Simulation summary

## CuGa5Te8 (P-42m)
r2SCAN+rVV10 results
volume: 29.7 Å³/atom

## YLaO₂ (R3̄m)
r²SCAN results
volume: 21.0 Å³/atom

## ZnLuRbSe₃ (Cmcm)
r2SCAN+rVV10 results
volume: 27.3 Å³/atom

## Sc₃C₂ (R3̄m)
r2SCAN+rVV10 results
volume: 16.7 Å³/atom

## ordered Ba₀.₅Sr₀.₅ZrO₃ (P4/mmm)
r2SCANh results
volume: 14.5 Å³/atom

## Sc4ZrN4 (Cm)
r²SCAN results
volume: 12.9 Å³/atom

## RbInTe2 (I4/mcm)
r2SCAN+rVV10 results
volume: 35.9 Å³/atom

## Heusler AlTaNi₂
r2SCAN+rVV10 results
volume: 12.9 Å³/atom

## spinel Sc₂CdS₄
r²SCAN results
volume: 22.3 Å³/atom

## Nb3WSe2S6 (Imm2)
rev-vdW-DF2 results
volume: 19.4 Å³/atom

## Sc₅GeSe₅ (C2/m)
r²SCAN results
volume: 22.1 Å³/atom

## NbCsS₅ (P2₁/c)
r2SCANh results
volume: 27.0 Å³/atom

## Ca₄YO₁₀B₃ (Cm)
r2SCAN+rVV10 results
volume: 12.2 Å³/atom

## shirokshinite (K₀.₅Na₀.₅MgSi₂O₅F)
r²SCAN results
volume: 12.0 Å³/atom
measured: volume = 12.02 Å³/atom (diffraction)

## Cr₂MgSe₄ (Fd3̄m)
r²SCAN results
volume: 22.0 Å³/atom

## AlCuP₂S₆ (R3)
r2SCAN+rVV10 results
volume: 19.8 Å³/atom

## CoFe₃Sc₂ (R3̄m)
r²SCAN results
volume: 14.5 Å³/atom

## Pd₅BaP₃ (Cmcm)
r²SCAN results
volume: 17.5 Å³/atom

## Cu₂Y (Imma)
r²SCAN results
volume: 17.7 Å³/atom
measured: volume = 18.07 Å³/atom (diffraction)

## CaBi2Te4 (R-3m)
r²SCAN results
volume: 35.7 Å³/atom

## Ga₅As₃Te₃ (Cm)
rev-vdW-DF2 results
volume: 26.9 Å³/atom

## silver subfluoride (Ag₂F)
r²SCAN results
volume: 14.8 Å³/atom
measured: volume = 14.56 Å³/atom (diffraction)

## ThNCl (P4/nmm)
r2SCAN+rVV10 results
volume: 19.2 Å³/atom

## ZnCu₂SiTe₂Se₂ (P1)
r²SCAN results
volume: 23.8 Å³/atom

## Mg5Ga2 (Ibam)
r²SCAN results
volume: 20.1 Å³/atom
measured: volume = 20.68 Å³/atom (diffraction)

## Zr₃Se (P4₂/n)
r2SCAN+D4 results
volume: 20.5 Å³/atom

## Ru₂ZrSc (Fm3̄m)
r²SCAN results
volume: 16.8 Å³/atom

## Nb₄CaO₆ (P4/mmm)
r²SCAN results
volume: 12.6 Å³/atom

## V₅Li₃O₁₀ (P1̄)
r2SCAN+U results
volume: 10.1 Å³/atom

## Ag2BeSnSe4 (I-42m)
r²SCAN results
volume: 24.5 Å³/atom

## alpha-CsReO4 (I41/amd)
r²SCAN results
volume: 21.5 Å³/atom

## VHfF₆ (Fm3̄m)
r²SCAN results
volume: 16.8 Å³/atom
measured: volume = 16.25 Å³/atom (diffraction)